* CaZnSi3 in No. 107: r²SCAN E_f -0.13 eV atom⁻¹
* A15 Mo3Pt in Pm-3n: SG4 volume per atom 15.2 Å³/atom; vs observed: volume 15.50 Å³/atom (diffraction)